Q: What does r²SCAN, for the best-conducting or the mean polarisation give for TiNb3S8 (space group P2/m) (remark: above a zero of ε1 at 2.56 eV that is too damped to count)?
A: The first plasmon energy Ep (best-conducting or mean polarisation) is 21.63 eV.

Q: What does DFT (r2SCAN) give for the (001) surface of Zn2TiO4 (space group P4122) (remark: may be polar)?
A: The specific surface energy is 1.6 J m⁻².

Q: What does r²SCANh give for ordered SrHf0.5Zr0.5SeS2 (space group P21/m)?
A: The formation energy per atom is -2.1 eV per atom.

Q: What does hybrid DFT (HSE06) give for InPaO3 (space group R3m) (no spin)?
A: The volume is 17 Å3/atom.

Q: What does HSE06+D3 give for MgAl2S4 (space group R-3m)?
A: The magnetic moment is 0.0 Bohr magnetons per atom.

Task: estimate the r²SCAN+rVV10 result for Cs2HgSnSe4 (space group I-42m).
Answer: volume 33 Å3/atom

Task: estimate the DFT (r2SCAN) result for Fe5Co2Ni (space group P4/mmm).
Answer: formation energy per atom -0.1 eV per atom

Q: What does DFT (r2SCAN) give for Sr3Sc2Si3O12 (space group Ia-3d)?
A: The magnetic moment is 0.0 Bohr magnetons per atom.

Task: estimate the r²SCAN+U result for Ca2RhVO6 (space group P21/c).
Answer: volume 11 Å3/atom

Q: What does DFT (r2SCAN) give for ErInO3 (space group P63cm)?
A: The G is 66 GPa and the Young's modulus of elasticity is 176 GPa.

Task: estimate the r²SCAN+U result for Bi8Ni8O23 (space group Pmc21).
Answer: G 60 GPa and Young's modulus of elasticity 155 GPa

As measured, IrTe2 (P-3m1) has a plasma energy of 4.84 eV (roughly, in the basal plane, at 300 K, by optical reflectance, on a single crystal).
Q: What does r²SCAN, from the optical spectrum give for IrTe2 (space group P2/m)?
A: The Drude plasma energy ħω_p is 1.92 eV.

Q: What does DFT (r2SCAN) give for AgZn2GaSe4 (space group I-4)?
A: The volume is 24 Å3/atom.

Task: estimate the r²SCAN+U result for SrHfV2O8 (space group P21/c).
Answer: density 5.80 g/cm^3 and energy relative to competing phases 29 meV atom⁻¹

Q: What does DFT (PBEsol) give for ScNbB2 (space group Amm2)?
A: The formation energy per atom is -0.7 eV per atom.

Task: estimate the r²SCAN, intrinsic part, bands filled at 300 K result for Rh4Pd4Ge (space group I4/mmm) (remark: without its moments).
Answer: spin Hall conductivity (r2SCAN) 780 ħ/e S/cm and SHC for spin along the spin-current direction (r2SCAN) 79 ħ/e S/cm

Q: What does DFT (r2SCAN) give for Hf5Zr3Ti (space group P-62m)?
A: The incompressibility is 104 GPa.

Q: What does r²SCAN+rVV10 give for LiScO2 (space group Pnma)?
A: The G is 83 GPa and the Young's modulus of elasticity is 201 GPa.

Task: estimate the DFT (r2SCAN) result for GdW2O6N (space group Pa-3).
Answer: G 19 GPa and Young's modulus of elasticity 52 GPa

Q: What does r²SCAN, with a core hole give for LuCuO2 (space group R-3m)?
A: The average O 1s binding energy (core-hole method) is 529.60 eV and the maximum O 1s BE difference between sites is 0.00 eV.

Task: estimate the DFT (r2SCAN) result for the ordered Sn0.25Ge0.75O2(010) surface (space group Immm).
Answer: specific surface energy 1.1 J m⁻²

Task: estimate the hybrid DFT (HSE06) result for ordered K0.5Na0.5NiO2 (space group P1).
Answer: formation energy per atom -1.3 eV per atom

Task: estimate the DD-RSH-CAM with spin-orbit coupling result for CuBSeS (space group I212121).
Answer: calculated energy band gap 2.8 eV

Task: estimate the DFT (r2SCAN) result for TaNiAl (space group F-43m).
Answer: calculated Eg^dir 0.28 eV